With DFT-r2SCAN, we obtain for tetragonal Na₂SrF₄ (I4₁/amd) an electron effective mass for density of states calculations of 0.57 mₑ, a conduction band effective density of states N_c at 300 K of 1.1e+19 cm^-3, an energy difference between the first and second conduction bands of 2.51 eV, a m_h* of 3.0 mₑ, a DOS effective mass m*_DOS (holes) of 15 mₑ and an effective valence band density of states (300 K) of 1.5e+21 cm^-3. With r2SCAN+U, we obtain for CeMoF6 (P312) a total magnetic moment per atom of 0.50 μB/atom. With DFT-r2SCAN, we obtain for orthorhombic Sr₂Zn₃Ga₅ (Ibam) a compression modulus of 59 GPa. With DFT-r2SCAN, we obtain for orthorhombic YU₃P₄ (Cmmm) a ħω_p (intraband, unscreened) of 3.01 eV, a smallest principal value of unscreened ħω_p of 2.79 eV, an energy of the lowest plasmon mode of 16.98 eV, a solar absorptance of an opaque sample of 61 %, a VLT (10 nm film) of 45 % and a hyperbolic window width of 0.00 eV. With r2SCAN+U+rVV10 shifted to the HSE06 gap, we obtain for CdFeI4 (I-4) a n_∞ of 2.05, an ε_∞ of 4.22, a n(589 nm) of 2.14, an optical birefringence (λ → ∞) of 0.021, a Δn(589 nm) of 0.022 and an Abbe number V_d of 16. With DFT-r2SCAN, we obtain for orthorhombic LaInAl₃ (Imma) a number of electrons in occupied 5p states per In atom of 1.8, an In 5p-band center vs. E_F (occupied states) of -2.82 eV, a number of electrons in occupied 3p states per Al atom of 2.0 and an Al 3p-band center vs. E_F (occupied states) of -3.37 eV. With DFT-r2SCAN, we obtain for ZrAgZn (P63/mmc) an electric field gradient V_zz at Zn of 5.25 ×10²¹ V/m², an electric field gradient asymmetry η at the zinc nucleus of 0.00, a Zn quadrupolar coupling constant C_Q (absolute value) of 15.5 MHz and a highest NQR transition frequency for Zn of 4.65 MHz. With DFT-r2SCAN, we obtain for tetragonal Nb₄CrRu₃ (P4/mmm) a ħω_p (intraband, unscreened) of 4.43 eV, a smallest principal value of unscreened ħω_p of 3.60 eV, an energy of the lowest plasmon mode of 10.70 eV, a solar absorptance of an opaque sample of 38 %, a VLT (10 nm film) of 14 % and a hyperbolic window width of 0.00 eV. With DFT-r2SCAN, we obtain for monoclinic La₆CoPd₃ (P2₁/c) an ω_p of 1.60 eV, a r.m.s. Fermi speed of 1.76 ×10⁵ m/s, a ρλ of 36.8 ×10⁻¹⁶ Ω m², a smallest principal plasma frequency of 1.55 eV, a maximum plasma frequency of 1.64 eV and a resistivity–mean free path product along the best axis of 35.5 ×10⁻¹⁶ Ω m². With r2SCAN+rVV10, we obtain for C7H8ClCuN3O2 (P-1) a cell volume per atom of 9.6 Å³/atom. Experiment gives it a volume of 10.04 Å³/atom (193 K, diffraction). Calculations on triclinic C₁₄H₂₈Al₄B₂Br₁₄N₄ (P1̄) with r2SCAN+rVV10 yield a mean atoms-in-molecules (AIM) charge on N of -1.32 e, a mean atoms-in-molecules (AIM) charge on H of -0.03 e, a mean atoms-in-molecules (AIM) charge on Al of 2.36 e, a mean atoms-in-molecules (AIM) charge on B of 1.94 e, a mean atoms-in-molecules (AIM) charge on C of 0.28 e and a mean atoms-in-molecules (AIM) charge on Br of -0.79 e. With DFT-r2SCAN, we obtain for monoclinic BaZn₃Al₃ (P2₁/m) an ω_p of 3.67 eV, a r.m.s. Fermi speed of 5.81 ×10⁵ m/s, a ρλ of 24.2 ×10⁻¹⁶ Ω m², a smallest principal plasma frequency of 2.92 eV, a maximum plasma frequency of 4.24 eV and a resistivity–mean free path product along the best axis of 18.2 ×10⁻¹⁶ Ω m².